- Zr3Pt2NiGe3 (space group P3m1): PBEsol orientationally averaged effective hole mass (harmonic average) 0.643 mₑ, VRH shear modulus G 68.96 GPa, Young's modulus (Voigt–Reuss–Hill average) 180.2 GPa, C11 249.1 GPa, C12 111.6 GPa
- C5H4N2O2 (space group P21/m), [010] axis strained uniaxially by -2%: optB88-vdW atomic volume 9.4 Å^3/atom; vs measured: unstrained C5H4N2O2 (P21/m): volume = 10.17 Å³/atom (293 K, diffraction)
- HfZrV2Se8 (space group P2/m), at 4 GPa: rev-vdW-DF2 magnetization M 0.17 μB per atom
- LuSbO4 (space group I41/amd): PBEsol median energy of optical transitions 7.729 eV
- Ti5NbIr6 (space group Immm): HSE06 density of electronic states g(E) within roughly 0.4 eV on either side of the Fermi level 0.420 states/eV per atom
- C2F6Hg2O6S2 (space group P-1), at 3 GPa: r2SCAN+D3(BJ) lowest optical phonon frequency at Γ (imaginary shown as negative) 38.49 cm-1
- K2Se5 (space group C2/m): r2SCAN ΔEf -0.69 eV per atom
- TiNi7 (space group P-6m2): EAM (force field) (remark: without LO-TO splitting) highest phonon wavenumber at q = 0 (without LO–TO splitting) 368 cm-1
- VPd6In (space group P4/mmm): r2SCAN density of electronic states g(E) within roughly 0.2 eV on either side of the Fermi level 0.618 states/eV per atom, spin polarization around the Fermi energy 37.88 %, largest local spin magnetic moment μ_spin 1.514 μ_B
- Be3ZnS2Te2 (space group P3m1): evGW0@PBEsol computed energy gap 1.93 eV
- Fe10SnGe (space group C2/m): PBEsol atomic volume 11.7 Å^3/atom
- VCu3 (space group Pm-3m): SOGGA bulk modulus B 157 GPa
- LaFI2 (space group P63/mmc): rev-vdW-DF2 atomic volume 31.0 Å^3/atom
- WNb2S3Se3 (space group P3m1): r2SCAN+D3(BJ) density of electronic states g(E) within roughly 0.2 eV on either side of the Fermi level 0.533 states/eV per atom
- wurtzite ZnS, +3% biaxial strain parallel to (11-20), zero out-of-plane strain: PBEsol average nearest-neighbor distance 2.357 Å, shortest center-to-vertex distance in the Zn coordination polyhedron 2.357 Å, distance from Zn to its farthest first-shell neighbor 2.380 Å
- V5AuC2 (space group Immm): r2SCAN density of electronic states g(E) within roughly 0.2 eV on either side of the Fermi level 0.603 states/eV per atom
- MnFeGe2 (space group P4/mmm), -2.25% biaxial strain parallel to (100), zero out-of-plane strain: MACE-MPA-0 (machine-learned potential) energy relative to the unstrained structure 12.55 meV per atom, average in-plane normal stress (+ tensile, − compressive) -8.666 GPa
- HgGe2O5 (space group P-1): revPBE0 computed minimum vertical band gap 3.745 eV
- TiIn2AlO6 (space group R3): LDA density of electronic states g(E) within roughly 0.2 eV on either side of the Fermi level 0.517 states/eV per atom, spin polarization around the Fermi energy 88.75 %, largest local spin magnetic moment μ_spin 0.669 μ_B
- ordered Hg0.25Zn0.75Se0.25Te0.75 (space group Amm2): PET-OMat-S (machine-learned potential) bulk modulus B 41 GPa
- Cd5HgS3TeSe2 (space group Cm), biaxially strained by -1.6% in the (001) plane: PBEsol energy relative to the unstrained structure 3.174 meV per atom, average in-plane normal stress (+ tensile, − compressive) -1.066 GPa
- Mg2CdTe3 (space group I4/mmm): SevenNet-0 (machine-learned potential) ΔEf -0.65 eV per atom
- ordered Mg0.5Zn0.5S0.5Se0.5 (space group P63mc): WC ΔEf -1.04 eV per atom
- NaSn2Te3 (space group Immm): PET-OMat-S (machine-learned potential) ΔEf -0.44 eV per atom